First-principles data

Cr2Ti5N7 [No. 12] (C2/m atomic arrangement with 38% mixed pairs) was studied in r2SCAN, where its magnetic moment equals 0.3 μB/atom. Within LAK, MoCr2NbP4 [No. 6] (6 GPa) is found to have a magnetic moment of 0.4 μB/atom. CrNaKF5 [No. 63] was studied in PBE+U, where its magnetic moment equals 0.4 μB/atom. Within LDA, Mn6SnGeC2 [P4/mmm] is found to have a magnetic moment of 0.6 μB/atom. Experimentally, MnSn0.166667Ge0.166667C0.333333 (alloy, Pm-3m) has a saturation moment per atom of 0.144 μB (1.8 K, isothermal magnetization M(H)). Mn19Cr4B2C4 [No. 44] was studied in PBE, where its magnetic moment equals 0.3 μB/atom. IrFe2OsTa4 [No. 166] (uniaxial strain ε = -1.2% along [0001]) was studied in r2SCAN, where its magnetic moment equals 0.5 μB/atom. Within LDA, Ni4Pt3 [No. 8] (FM) is found to have a magnetic moment of 0.5 μB/atom. Within LDA, TiMnO2Br2 [No. 25] (uniaxial strain ε = -1% along [100]) is found to have a magnetic moment of 0.8 μB/atom. Within PBE, FeZn2Si [No. 225] (remark: not the ground state) is found to have a magnetic moment of 0.5 μB/atom. Within rSCAN, α-Fe2O3 [No. 167] (+3% isotropic strain within the (0001) plane) is found to have a magnetic moment of 0.0 μB/atom. As measured, unstrained Fe2O3 (α (hematite), R-3c) has a saturation moment per atom of 0.002 μB (in a saturating field, along perpendicular to [111], weak ferromagnetic moment of canted antiferromagnet). antiperovskite Fe3RhN [Pm-3m] (+1% biaxial strain in the (001) plane) was studied in LDA (VWN), where its magnetic moment equals 1.7 μB/atom. In the lab, unstrained Fe3RhN (Pm-3m) shows a saturation moment per atom of 1.66 μB (powder, saturation magnetisation). Within PBEsol, Ti2NbVO8 [Cmm2] (at 3 GPa) is found to have a magnetic moment of 0.2 μB/atom.